PET-OMat-S+D3(BJ) (machine-learned potential) predicts that CaNa2S2 (space group P-3m1) has a volume per atom of 22.0 Å³ per atom.

DFT (PBEsol) gives GaB2As3 (space group P3m1) a volume per atom of 16.3 Å³ per atom.

DFT (LDA) predicts that GaAlSe3 (space group R3c) has a volume per atom of 20.3 Å³ per atom.

DFT (LDA) predicts that Ca4TeSeF4 (space group Cmmm) has a volume per atom of 17.3 Å³ per atom.

DFT (PBEsol) gives MgZnSe2 (space group R3m) a volume per atom of 24.2 Å³ per atom.

HISS predicts that Cu2SnS3 (space group Cc) (-0.5% uniaxial strain along [001]) has a volume per atom of 20.1 Å³ per atom. In experiments on unstrained Cu2SnS3 (Cc), the volume is 20.06 Å³/atom (293 K, diffraction).

HISS gives A15 V3Pt (space group Pm-3n) a volume per atom of 13.4 Å³ per atom. In experiments on it, the volume is 13.95 Å³/atom (diffraction).

GFN1-xTB (tight binding) gives wurtzite gallium monophosphide ((10-10) in-plane biaxial strain of +3.6%) a volume per atom of 23.7 Å³ per atom. When unstrained GaP (F-43m) is measured, the volume is 20.24 Å³/atom (diffraction).

DFT (r2SCAN) gives RuAl4 (space group P-6m2) a volume per atom of 15.2 Å³ per atom.

mBEEF gives PtAl4Sn (space group P4/mmm) a volume per atom of 19.5 Å³ per atom.

CHGNet 0.3.0 (machine-learned potential) predicts that In4N2PAs (space group I-4) has a volume per atom of 21.5 Å³ per atom.

r2SCAN+D3(BJ) predicts that Al2GaP3 (space group P3m1) has a volume per atom of 20.2 Å³ per atom.